DFT results

| Formula | Symmetry | System | Method | Result | expt. |
|---|---|---|---|---|---|
| FeB-type ZrGe | - | under 4 GPa | optB86b-vdW | D(E) averaged from about 0.2 eV below to about 0.2 eV above EF 0.236 states/eV per atom | - |
| Heusler MnPd2Sb | Fm-3m | - | PBEsol | D(E) averaged from about 0.2 eV below to about 0.2 eV above EF 0.434 states/eV per atom; average vF 5.380 10⁵ m/s; degree of spin polarisation around EF -16.39 %; largest atomic spin magnetic moment 3.913 μ_B | ordered moment = 4.4 μB (for Mn, magnetic and neutron diffraction study) |